Simulation summary

compound	space group	system	method	result	experiment
Cu₂TlInSe₄	No. 82	+2.4% [001] uniaxial strain	PBE	ΔE vs. the undeformed cell 1.551 meV atom⁻¹; uniaxial stress (+ tensile, − compressive) 0.847 GPa	-
MnMoO₄	No. 65	-	LDA	near-Fermi-level density of states (DOS, window half-width ≈ 0.2 eV) 0.502 states/eV per atom; spin polarization around the Fermi energy -45.47 %; maximum local spin moment 2.134 Bohr magnetons	-
Ba₃Ti₂SnO₉	No. 65	(001) in-plane biaxial strain of -1%	MACE-MPA-0 (machine-learned potential)	ΔE vs. the undeformed cell 2.566 meV atom⁻¹; mean in-plane stress (negative in compression) -3.101 GPa	-
HfNb₂TaC₄	No. 160	using the HfNb₂VC₄ cell parameters	LDA	calculated band gap Eg 0.00 eV	-
NaCuO	No. 139	-	PBEsol	hole effective mass mh* harmonically averaged over directions 3.350 m_0	-
Al2InGaO6	P-3m1	+0.75% uniaxial strain along [0001]	PBE0@PBE	calculated band gap Eg 5.29 eV	-
rhombohedral perovskite LaGaO₃	-	initial space group R3̄c	MACE-MPA-0+D3(BJ) (machine-learned potential)	cell volume per atom 11.9 Å3/atom	volume = 11.91 Å³/atom (diffraction)
Sr₂RhO₂S₂	No. 44	-	PBE	net magnetic moment μ 0.12 μB/atom	-